Formula & Space group & Case & Functional & Remark & Formation energy [eV/atom] & experimental value \\
\hline
Ge$_{2}$ZnH$_{6}$ & I4/mmm & - & DFT (r2SCAN) & doubtful: it includes the strain energy of another functional's geometry & 0.61 & - \\
Ta2Ti3CN4 & Cm & - & r²SCAN+rVV10 & doubtful: it includes the strain energy of another functional's geometry & -1.30 & - \\
ordered HfS$_{0.25}$Se$_{1.5}$Te$_{0.25}$ & Pm & - & PBE+D3(BJ) & - & -1.31 & - \\
YSc2Ga2N5 & Imm2 & - & PET-MAD-S 1.6+D3(BJ) (machine-learned potential) & - & -1.33 & - \\
FeCo2Pt2 & I4/mmm & - & MACE-MPA-0 (machine-learned potential) & - & -0.05 & - \\
ordered Cs$_{0.5}$Li$_{0.5}$HO & Pm & - & DFT-PBEsol & - & -1.41 & - \\
Ir2PtNiSi4 & Pm & - & DFT-PBEsol & - & -0.72 & - \\
RuCoNiAl$_{3}$ & P4mm & - & DFT-PBEsol & doubtful: it includes the strain energy of another functional's geometry & -0.62 & - \\
Ti$_{3}$Co$_{3}$GeSi$_{2}$ & P$\bar{6}$2m & - & SCAN & doubtful: it includes the strain energy of another functional's geometry & -0.71 & - \\
FePtGa$_{2}$ & P4/mmm & - & SevenNet-l3i5 (machine-learned potential) & - & -0.31 & - \\
HfMoNbN$_{3}$ & Imm2 & - & DFT-PBE & doubtful: it includes the strain energy of another functional's geometry & -0.95 & - \\
NiSn$_{4}$ & Ccce & - & DFT-PBE & doubtful: it includes the strain energy of another functional's geometry & 0.02 & - \\
ordered Hf$_{0.5}$Ti$_{0.5}$N & P$\bar{6}$m2 & - & PW91 & - & -1.68 & - \\
ordered Ge$_{0.5}$Si$_{0.5}$O$_{2}$ & P2$_{1}$ & - & MACE-MPA-0 (machine-learned potential) & - & -2.38 & - \\
W$_{3}$GeO$_{8}$ & Pmmm & - & r²SCAN+rVV10 & doubtful: it includes the strain energy of another functional's geometry & -1.95 & - \\
Sr2CuTeO6 & Fm-3m & - & DFT-PBEsol & - & -1.87 & - \\
Cu$_{2}$GeSe$_{3}$ & Cc & - & DFT-PBEsol & - & -0.23 & formation enthalpy = -173.9 kJ/mol (powder, 298 K, EMF with a solid Cu+ electrolyte) \\
Ga$_{5}$ScN$_{6}$ & R3 & - & DFT (LDA) & doubtful: it includes the strain energy of another functional's geometry & -0.89 & - \\
HfWNbN$_{3}$ & Imm2 & - & DFT-PBE & doubtful: it includes the strain energy of another functional's geometry & -0.85 & - \\
TbNi5Sb & R-3m & - & DFT-PBE & - & -0.37 & - \\
BaHfIr$_{6}$Si$_{4}$ & P6/mmm & - & PET-OMAD-S (machine-learned potential) & - & -0.65 & - \\
CoRuAl$_{2}$ & P4/mmm & - & optB86b-vdW & doubtful: it includes the strain energy of another functional's geometry & -0.61 & - \\
CuPt-ordered GaAs$_{0.5}$Sb$_{0.5}$ & - & - & SevenNet-l3i5 (machine-learned potential) & - & -0.22 & - \\
Na$_{2}$MgSn & P6$_{3}$/mmc & - & PET-OMat-S (machine-learned potential) & - & -0.21 & - \\
Ge$_{3}$Se$_{2}$S$_{4}$ & P$\bar{1}$ & - & PET-OMAD-S+D3(BJ) (machine-learned potential) & - & -0.35 & - \\
TaTiS$_{3}$Te & P3m1 & - & optB88-vdW & - & -1.10 & - \\
Ti$_{3}$W$_{3}$Al$_{2}$C$_{4}$ & P3m1 & - & DFT-PBE & - & -0.43 & - \\
NaAgClBr & R3m & - & DFT-PBE & - & -1.07 & - \\
V$_{6}$BC$_{3}$ & Amm2 & - & BLYP & doubtful: it includes the strain energy of another functional's geometry & -0.44 & - \\
Hf$_{2}$Te$_{2}$P & - & ultrathin sheet & DFT-PBEsol & - & -1.04 & - \\
AlCo$_{3}$ & P$\bar{6}$m2 & - & MACE-MPA-0 (machine-learned potential) & - & -0.07 & - \\
PrFe$_{2}$GaBi & I4mm & - & SevenNet-l3i5 (machine-learned potential) & doubtful: it relaxed to a cell whose proportions differ from the given one's by over 8% & -0.14 & - \\